DFT results

formula	space group	functional	remark	E_form [eV/atom]	experiment
CdRb2Cl2Br2	I4/mmm, no. 139	WC	-	-1.69	-
ordered InTe0.25Se0.25S0.5	Cm, no. 8	HSE06+D3(BJ)	-	-0.57	-
Au6As2O6SeS	R3	MACE-MPA-0 (machine-learned potential)	-	-0.44	-
ordered Rb0.5K1.5NaAs	P3m1, no. 156	TPSS	doubtful: it includes the strain energy of another functional's geometry	-0.39	-
Ca2SrNSb	P4/mmm, no. 123	PET-OMAD-S+D3(BJ) (machine-learned potential)	-	-1.23	-
AuAg3Se2	R32, no. 155	LDA	doubtful: it includes the strain energy of another functional's geometry	0.09	AuAg3Se2 (I4132): formation enthalpy = -77.17 kJ/mol (powder, 298.15 K, EMF of solid-state galvanic cells)
Ga2Al3ScN6	P3m1, no. 156	BLYP	doubtful: it includes the strain energy of another functional's geometry	-1.14	-
W5Nb3	Im-3m, no. 229	PET-OMat-S (machine-learned potential)	-	-0.03	-
Ga5InP6	P3m1, no. 156	r²SCAN	doubtful: two programs disagree under PBEsol	-0.47	-
InGaB2P4	Amm2	r²SCAN	-	-0.12	-
SrZn2O3	Immm	HSE06	doubtful: it includes the strain energy of another functional's geometry	-1.93	-
Fr2PIBr4	I4mm	r2SCAN+SOC	-	-1.25	-
ordered Mg0.5Cd0.25Zn0.25O	P-4m2, no. 115	BLYP	-	-2.06	-
ordered Ag2Te0.5Se2.5	I4/m, no. 87	SevenNet-l3i5 (machine-learned potential)	-	-0.04	-
FeZnSe2	P-4m2, no. 115	rVV10	not the ground state	-0.17	-
ordered Ba0.5Sr0.5Ge2As2	P2/m, no. 10	r2SCAN+rVV10+SOC	-	-0.47	-
Ga3BNAs3	Cm, no. 8	LDA	-	-0.13	-
ZnCu2Y2	Immm, no. 71	PET-MAD-S 1.6 (machine-learned potential)	-	-0.32	-
ordered Zn0.25Mg0.75Se0.25S0.75	Pmm2, no. 25	PET-MAD-S 1.6 (machine-learned potential)	-	-1.46	-
Te4As3PI4	P3m1, no. 156	PET-OMat-S+D3(BJ) (machine-learned potential)	-	-0.23	-
MgAg2Al2	C2/m	PET-MAD-S 1.6 (machine-learned potential)	-	-0.10	-
LiNa2H3I2ClBr3	P1, no. 1	PBEsol+D3	doubtful: it includes the strain energy of another functional's geometry	-1.01	-
LaPdSi	P-6m2	HSE06	-	-1.04	-
Zr4RuCu	P4/mmm	SevenNet-0 (machine-learned potential)	-	-0.23	-
ZnSr4	Pm-3m, no. 221	PBEsol	-	0.02	-
TiTa2Mo3	P4/mmm	PET-OMAD-S (machine-learned potential)	-	-0.12	-
MoRh6Ga	P4/mmm	PET-OMAD-S (machine-learned potential)	-	-0.34	-
TiWB2	Amm2	OFR2	-	-0.80	-
In2SnSe4	R-3m, no. 166	r²SCAN	doubtful: it includes the strain energy of another functional's geometry	-0.58	-
ordered Mg0.75Hg0.25O	Imm2, no. 44	PBEsol	-	-2.01	-
Pb2SnSSe2	P-3m1, no. 164	HSE06	doubtful: it includes the strain energy of another functional's geometry	-0.51	-
BiAu2Ni3	P-6m2, no. 187	optB88-vdW	-	0.18	-